SnSiO$_4$ (Cmmm) ((001) biaxial strain, ε = +0.75%) was studied in DFT (PBEsol), where its elastic strain energy equals 1.240 meV/atom and its average in-plane stress (tensile positive) equals 3.012 GPa.

Within SevenNet-0 (machine-learned potential), Pb2SbF (P4/mmm) (remark: without LO-TO splitting) is found to have an ω$_{max}$(Γ) of 88 cm-1.

Ag$_7$NaO$_4$ (R-3m) was studied in r2SCAN meta-GGA, where its electron band mass equals 1.77 m₀.

Zr$_2$HfN$_3$ (Cm) (ε_[001] = +2.4%, uniaxial) was studied in optB86b-vdW, where its near-Fermi-level density of states (DOS, window half-width ≈ 0.4 eV) equals 0.268 states/eV per atom.

Within DFT (PBE), 8H-ZnS ((10-10) biaxial strain, ε = -1%) is found to have a hole effective mass (harmonic mean over directions) of 0.392 m₀, an elastic strain energy of 1.972 meV/atom and an average in-plane stress (tensile positive) of -1.323 GPa. Experimentally, unstrained ZnS (phase not stated) has a hole mass of 0.58 m_e.

Al$_3$As$_2$Sb (I-4m2) (ε_[001] = +1.5%, uniaxial) was studied in r2SCAN+D3(BJ), where its electron band mass equals 0.33 m₀.

Within GW (G₀W₀@PBE), Ga$_3$PAs$_2$ (I-4m2) is found to have a calculated minimum direct band gap of 1.373 eV.

TiZrHf$_2$Se$_8$ (P-3m1) was studied in optB88-vdW, where its atomic volume equals 25.1 Å3/atom.

Within MACE-MPA-0 (machine-learned potential), AlCuAg$_2$ (P3m1) (under 2.5 GPa pressure) is found to have an atomic volume of 15.5 Å3/atom.

Within GW (G₀W₀@PBE), zinc-blende AlP ((110) plane strained biaxially by +2.4%, remaining dimensions unchanged) is found to have a calculated bandgap of 2.34 eV. When unstrained AlP (F-43m) is measured, the band gap is 2.45 eV (300 K, indirect absorption edge).

zinc-blende CdTe (F-43m) was studied in DFT-LDA (remark: without LO-TO splitting), where its ω$_{max}$(Γ) equals 155 cm-1. When it is measured, the highest zone-centre phonon is 141 cm⁻¹ (Raman scattering).

ScGaO3 (Cm) was studied in DFT (PBEsol), where its atomic volume equals 11.2 Å3/atom.

PdCo$_3$ (C2/m) was studied in WC, where its near-Fermi-level density of states (DOS, window half-width ≈ 0.2 eV) equals 0.997 states/eV per atom, its electron spin polarization in an energy window around E$_F$ equals -71.49 % and its largest local spin magnetic moment μ$_{spin}$ equals 1.774 Bohr magnetons.

Within r2SCAN meta-GGA, a sheet of MnPS3 (remark: not the ground state) is found to have a valence band maximum below the vacuum level of 5.69 eV.

Within PW91, CaCu5-type Ni$_5$La (P6/mmm) ((0001) plane strained biaxially by +1.6%, remaining dimensions unchanged) is found to have a magnetization M of 0.24 μB/atom.

GaInAsSb (P3m1) was studied in DFT (PBEsol), where its atomic volume equals 28.4 Å3/atom.

Within PBE+D3(BJ), SnTa$_4$Se$_{10}$ (R3m) is found to have a near-Fermi-level density of states (DOS, window half-width ≈ 0.4 eV) of 0.624 states/eV per atom.

SnCuAg$_2$ (P-6m2) was studied in MS2 (remark: doubtful), where its near-Fermi-level density of states (DOS, window half-width ≈ 0.2 eV) equals 0.339 states/eV per atom.

Within DFT (PBEsol), NbTaTiN$_3$ (Pmm2) (ε_[001] = -2%, uniaxial) is found to have an atomic volume of 10.2 Å3/atom.

Within CHGNet 0.3.0 (machine-learned potential), BaCrSb2 (I4/mmm) (at 2 GPa) is found to have an atomic volume of 28.8 Å3/atom.

Within PET-OMat-S (machine-learned potential), MnIr (C2/m) ((001) plane strained biaxially by +1.5%, remaining dimensions unchanged) is found to have an elastic strain energy of 5.882 meV/atom and an average in-plane stress (tensile positive) of 3.864 GPa.

AlCo$_2$F$_9$ (C2) was studied in PBE+U, where its lattice parameter along the a axis equals 9.241 Å, its lattice parameter b equals 5.325 Å, its lattice parameter c equals 6.532 Å and its conventional unit cell angle β equals 90.30 deg.

Within DFT (PBEsol), VBiPb$_2$O$_6$ (P4/mmm) (under 12 GPa pressure) (remark: not the ground state) is found to have an atomic volume of 12.9 Å3/atom. Measurements on VBiPb2O6 (Pc) at ambient pressure find a volume of 16.36 Å³/atom (diffraction).

2H-Ge (ε_[11-20] = -1%, uniaxial) was studied in DFT-LDA, where its atomic volume equals 21.7 Å3/atom. Measurements on unstrained Ge (Fd-3m) find a volume of 22.63 Å³/atom (diffraction).

Within DFT (PBEsol), In5Al3P7As (Cm) (-1.5% biaxial strain in the (001) plane) is found to have a distance from indium to the furthest atom in its first coordination sphere of 2.589 Å and a relative change in the (001) interplanar spacing of 1.625 %.

Within CHGNet 0.3.0+D3(BJ) (machine-learned potential), Cd2MgS3 (P3m1) is found to have an atomic volume of 24.2 Å3/atom.

Mo3Sb7 (Im-3m) (at 4 GPa) was studied in WC (remark: doubtful), where its near-Fermi-level density of states (DOS, window half-width ≈ 0.4 eV) equals 0.713 states/eV per atom.

Within r2SCAN meta-GGA, a sheet of ordered Mg0.5Cd0.5Cl2 (uniaxial strain of +2% in the sheet plane, transverse to the shortest primitive vector) is found to have a valence band maximum below the vacuum level of 8.23 eV.

WS$_2$ (P6$_3$/mmc) was studied in PBE+D3(BJ), where its shear modulus (VRH average) equals 49.59 GPa, its VRH-averaged elastic modulus E equals 119.0 GPa, its elastic modulus C$_{11}$ equals 253.8 GPa, its elastic modulus C$_{12}$ equals 53.34 GPa and its elastic modulus C$_{13}$ equals 10.94 GPa. When WS2 (P63/mmc) is measured, the Young's modulus is 302.4 GPa (monolayer).

Within DFT (PBE), GaAl2SbAs2 (I-4m2) is found to have a lattice parameter along the a axis of 4.179 Å, a lattice parameter c of 17.71 Å, a density ρ of 4.244 g/cc, a mean NN distance of 2.534 Å, a shortest Sb–neighbor distance in the first coordination shell of 2.648 Å and a distance from antimony to the furthest atom in its first coordination sphere of 2.648 Å.

Ga$_4$SnSe$_7$ (Pc) (ε_[001] = +0.5%, uniaxial) was studied in r2SCAN meta-GGA (remark: doubtful), where its hole effective mass (harmonic mean over directions) equals 1.656 m₀.

Within DFT (PBE), Hf3ZrO8 (P-42m) (+1% uniaxial strain along [001]) is found to have a hole effective mass (harmonic mean over directions) of 1.305 m₀, an elastic strain energy of 0.757 meV/atom and a uniaxial stress (tension positive) of 2.465 GPa.